At the r2SCAN+D3(BJ) level, a 2D form of InSbSeTe2 (space group R3m) (1-layer slab) (remark: doubtful) shows an electron affinity χ of 4.85 eV.
At the DFT-LDA level, a (100)-oriented ordered InSe0.5S0.5 surface (space group Pmn2_1) (t_film = 8.2 Å) shows an electron affinity χ of 4.63 eV.
In the lab, PtS (P42/mmc) shows a volume of 18.36 Å³/atom (diffraction). At the DFT (PBEsol) level, tetragonal PtS shows a mean atomic volume of 18.3 Å3/atom.
Experiment gives MoTe2 (P63/mmc) an electron affinity of 4.14 eV (film, 5.6 nm, UPS valence edge combined with the Tauc gap). According to HSE06@PBE, a sheet of 2H-MoTe2 (space group P63/mmc) (3 layers) has an electron affinity χ of 3.62 eV.
At the DFT (PBEsol) level, the point defect N_i^0 in α-GaN (36-atom host supercell) shows a maximum host-atom displacement Δr_max of 0.758 Å.
At the DFT (PBEsol) level, a (010)-oriented ordered In0.8Al0.2P0.6As0.4 surface (space group Cm) (t_film = 8.3 Å) shows an E_surf of 0.68 J m⁻².
At the DFT (PBE) level, a (010)-oriented Ga8LaNa surface (space group C2/m) (t_film = 4.4 Å) shows an E_surf of 0.66 J m⁻².
At the DFT (PBEsol) level, the point defect V_Zr^0 (site 1 of 2) in NbZr3N4 (space group Cmmm) (32-atom host supercell, chemical potentials taken from the elemental phases) shows a formation enthalpy of 3.04 eV.